Calculated properties

With r2SCAN+U, we obtain for NdFeO3 (Pnma, no. 62) a V/N of 12 Å³ per atom. As measured, it has a volume of 11.82 Å³/atom (293 K, diffraction).

With PBE, we obtain for 3R-CuInO2 a calculated smallest direct band-gap energy E_g,dir of 0.59 eV.

Calculations on La3Re2O10 (C2/m) with r2SCAN yield a calculated electronic band gap of 0.4 eV.

Calculations on SrAg4Sb2 (R-3m, no. 166) with r2SCAN yield a theoretical density of 7.68 g/cm^3, an energy relative to competing phases of 14 meV per atom, an energy of cohesion of 2.99 eV atom⁻¹ and a D(E_F) of 0.12 per eV per atom.

With r2SCAN, we obtain for CoIr5 (P4/nmm, no. 129) a theoretical density of 20.47 g/cm^3, an energy relative to competing phases of 16 meV per atom, an energy of cohesion of 6.71 eV atom⁻¹ and a D(E_F) of 0.76 per eV per atom.

With HSEsol, we obtain for TlAgTe (Pnma, no. 62) a V/N of 27 Å³ per atom. Experimentally, it has a volume of 27.44 Å³/atom (diffraction).

Calculations on Cs3Au3Sb2 (R-3m, no. 166) with PBE yield a V/N of 39 Å³ per atom.

With r2SCAN, we obtain for GdHg2In5 (I4/mmm, no. 139) a V/N of 25 Å³ per atom.

With r2SCAN, we obtain for rock-salt LuS a modulus of rigidity of 50 GPa and a tensile modulus of 131 GPa.

With r2SCAN, we obtain for GdRh5Cd3B (P2/m, no. 10) a calculated electronic band gap of 0.0 eV.

Calculations on PbBrF (Pnma, no. 62) with r2SCAN yield a magnetization M of 0.0 Bohr magnetons per atom.

With PBE, we obtain for cubic Mg2Sn a formation enthalpy of -0.2 eV atom⁻¹. In experiments on it, the formation enthalpy is -0.271 eV/atom.

Calculations on KCuO (I4/mmm, no. 139) with HSE06 yield a calculated smallest direct band-gap energy E_g,dir of 2.87 eV and a theoretical density of 3.27 g/cm^3. In experiments on KCuO (KAgO type, I-4m2), the density is 3.32 g/cm³ (X-ray density).

Calculations on pyrochlore Hg2Nb2O7 with DD-r2SCANH with spin-orbit coupling yield an offset of the lowest direct gap above the band gap computed with DD-r²SCANH of 0.61 eV.

Calculations on InAsF6 (R-3m) with HSE06 yield a calculated smallest direct band-gap energy E_g,dir of 5.40 eV, a theoretical density of 3.73 g/cm^3 and an energy relative to competing phases of 254 meV per atom.

With r2SCAN, we obtain for CaNiSn (P2_1/c, no. 14) a formation enthalpy of -0.5 eV atom⁻¹.

With PBE, we obtain for Mg2Ir5ZnB2 (P4/mbm, no. 127) a formation enthalpy of -0.4 eV atom⁻¹.

Calculations on CsHgGaF6 (Pmmm, no. 47) with HSE06 yield a calculated electronic band gap of 3.9 eV.

Calculations on SrAlSnH (P3m1, no. 156) with r2SCAN yield a magnetization M of 0.0 Bohr magnetons per atom.

Calculations on CsKSe (Pnma, no. 62) with r2SCAN+rVV10 yield a theoretical density of 3.70 g/cm^3, an energy relative to competing phases of -31 meV per atom and an energy of cohesion of 2.81 eV atom⁻¹.

With PBEsol+DMFT at 600 K with a fixed double counting, we obtain for YFe2Si2 (I4/mmm) (double counting: fixed, kelvin: 600) a spectral weight on magnetic ions normalised to the total at the poorer edge of the DMFT energy gap, assigned 0 if there is no gap or a broad band sets it of 0.0 %.

Calculations on Cs2CuHg2O4 (C2/c, no. 15) with r2SCAN+rVV10 yield a magnetization M of 0.0 Bohr magnetons per atom.

Calculations on Ca5Mn2O8 (Immm, no. 71) with r2SCAN+U yield a calculated smallest direct band-gap energy E_g,dir of 1.60 eV.

Calculations on Li5PS (P4/mmm, no. 123) with r2SCAN+rVV10 yield a V/N of 14 Å³ per atom.